compound	symmetry	system	experiment	functional	remark	result
Ba2PbSnO6	P4/mmm, tetragonal	-3% biaxial strain in the (001) plane	-	GGA-PBE	doubtful	density of states within about 0.2 eV of the Fermi level 0.050 states/eV per atom
Co2FeSi	Fm-3m, cubic	-	-	MACE-MPA-0 (machine-learned potential)	-	lowest optical phonon at the zone centre (negative if imaginary) 210.0 cm⁻¹
Pd	Fm-3m	-	C44 = 71.6 GPa (fcc), Poisson's ratio = 0.39 (296 K, annealed), longitudinal speed of sound = 4.599 km/s (298 K, quasi-isotropic), transverse speed of sound = 1900 m/s (fcc), Debye temperature = 275 K (fcc, 298 K, calorimetric)	GGA-PBE	-	elastic constant C44 65.22 GPa; Poisson's ratio (Hill average) 0.381; longitudinal speed of sound in a polycrystal 4.491 km/s; transverse speed of sound in a polycrystal 1.970 km/s; elastic Debye temperature 266.6 K
diantimony trisulfide	R-3m, rhombohedral	-1.5% biaxial strain in the (0001) plane, other dimensions held	-	PBE+D3(BJ)	-	energy relative to the unstrained cell 4.474 meV/atom; mean in-plane stress, positive in tension -2.082 GPa
PdCoSi4	R-3m	-	-	MACE-MPA-0 (machine-learned potential)	-	formation energy -0.34 eV/atom
sodium monoxide	Fm-3m, cubic	-	-	DFT-LDA	-	calculated band gap 2.16 eV
In2PAs	P-4m2	-1.2% biaxial strain in the (001) plane	-	PET-MAD-S 1.6+D3(BJ) (machine-learned potential)	without LO-TO splitting	highest zone-center phonon 302 cm-1
Cs2SnI6	Fm-3m	-	volume = 43.67 Å³/atom (293 K, diffraction)	MACE-MPA-0 (machine-learned potential)	-	volume 48.2 Å³/atom